[HSE06@PBE] MgZn4O5 in C2/m, No. 12, +0.75% uniaxial deformation along [001]: calculated electronic band gap = 3.2 eV; vs experiment: Mg0.2Zn0.8O (wurtzite, P63mc): band gap 3.58 eV (film, 300 K, UV-Vis transmittance and reflectance)
[DFT-LDA] Al5InTe3Se3, 2D sheet: calculated electronic band gap = 1.8 eV